Simulation summary

Mg4PdO6 (R-3c) by HSE06@PBE -> computed minimum direct energy gap 3.708 eV
GaAlO3 (R32), +1% isotropic strain within the (0001) plane by HSE06@PBE -> computed minimum direct energy gap 5.688 eV; vs experiment: GaAlO3 (alloy, R-3c): band gap 6.45 eV (film, XPS energy-loss onset)
GeSnBr2I2 (R3m), +2.4% [1-100] uniaxial strain by DFT (PBE) -> computed minimum direct energy gap 1.762 eV
GeSiO4 (Cmmm) by GW (G0W0@LDA) -> computed minimum direct energy gap 5.501 eV
CsPbBr2Cl (P4/mmm) by DFT (LDA) -> computed minimum direct energy gap 1.209 eV; vs experiment: CsPbBr2Cl (alloy, Pnma): band gap 2.59 eV
InGaPAs (R3m), +1% biaxial strain in the (0001) plane by HSE06@PBE -> computed minimum direct energy gap 0.469 eV
SiO2 (C2), -2% [010] uniaxial strain by PBE0 -> computed minimum direct energy gap 8.320 eV; vs experiment: unstrained SiO2 (P42/mnm): optical gap 8.75 eV (single crystal, 290 K, optical absorption threshold)
MgI2 (R-3m) by r²SCAN+D4 -> computed minimum direct energy gap 4.301 eV
wurtzite InP by GW (G0W0@PBE) -> computed minimum direct energy gap 1.338 eV; vs experiment: InP (P63mc): band gap 1.42 eV (nanostructure, 300 K, photoluminescence)
Al4TeSeS2 (P3m1), with the lattice vectors of Ga4TeSeS2 by PBE0@PBE -> computed minimum direct energy gap 2.592 eV
In2GaAlO6 (P-6m2), +1.5% isotropic strain within the (11-20) plane by HSE06@PBE -> computed minimum direct energy gap 3.297 eV
B2NAs (P-4m2), under uniaxial strain of -1.5% in the [001] direction, other dimensions fixed by HSEsol -> computed minimum direct energy gap 0.610 eV
Be3CS (P3m1), -1.2% isotropic strain within the (0001) plane by HSE06@PBE -> computed minimum direct energy gap 2.982 eV
pre-perovskite PbTiO3 (I4/m) by hybrid DFT (HSE06) -> computed minimum direct energy gap 3.467 eV
wurtzite BeTe (P6_3mc) by HSE06@PBE -> computed minimum direct energy gap 3.561 eV; vs experiment: BeTe (zinc blende, F-43m): smallest direct gap 4.1 eV (300 K, optical reflection)
GaYN2 (P3m1) by DFT (LDA) -> computed minimum direct energy gap 1.239 eV
La2Si2O7 (Fd-3m), -0.8% uniaxial strain along [001] by hybrid DFT (HSE06) -> computed minimum direct energy gap 5.495 eV
zinc-blende ZnS (F-43m) by GW (G0W0@PBEsol) -> computed minimum direct energy gap 3.334 eV; vs experiment: band gap 3.67 eV (cubic, 298 K)
InOF (Fddd) by HSE06@PBE -> computed minimum direct energy gap 2.856 eV
ordered Sn0.5Si0.5O2 (C222_1), +1.6% [100] uniaxial strain by HSE06@PBE -> computed minimum direct energy gap 4.722 eV
h-BN (P6_3/mmc), under uniaxial strain of -3% in the [11-20] direction, other dimensions fixed by GW (G0W0@PBEsol) -> computed minimum direct energy gap 5.281 eV; vs experiment: BN (hexagonal layered, P63/mmc): smallest direct gap 6.36 eV (film, 300 K, photocurrent excitation spectroscopy)
LiI (Fm-3m), at 4 GPa by DFT (LDA) -> computed minimum direct energy gap 4.788 eV; vs experiment: LiI (Fm-3m) at ambient pressure: band gap 5.9 eV
wurtzite MgTe (P63mc) by PBE0@PBE -> computed minimum direct energy gap 3.905 eV; vs experiment: band gap 3.49 eV (β, wurtzite, direct)
ordered Si0.5Ge0.5 (Imm2) by DFT (LDA) -> computed minimum direct energy gap 0.425 eV
Sc2GaAlO6 (P-6m2) by DFT (LDA) -> computed minimum direct energy gap 3.294 eV
hexagonal Ge2Sb2Te5, -2.4% isotropic strain within the (0001) plane by HSE06@PBE -> computed minimum direct energy gap 0.644 eV; vs experiment: unstrained Ge2Sb2Te5 (hexagonal, P-3m1): optical gap 0.5 eV
SiS2 (P4_2/nmc) by hybrid DFT (HSE06) -> computed minimum direct energy gap 2.958 eV
BaPbSn2O6 (P4/mmm) by DFT (PBEsol) -> computed minimum direct energy gap 2.161 eV
ordered AlP0.5Sb0.5 (P-4m2) by hybrid DFT (HSE06) -> computed minimum direct energy gap 1.231 eV
WMoSeTe3 (P3m1) by hybrid DFT (HSE06) -> computed minimum direct energy gap 1.107 eV
Na5AuO2S (P4/mmm) by GLLB-SC -> computed minimum direct energy gap 4.827 eV
BaPt2Se3 (P4_12_12), with the lattice vectors of BaPt2S3 by DFT (LDA) -> computed minimum direct energy gap 1.053 eV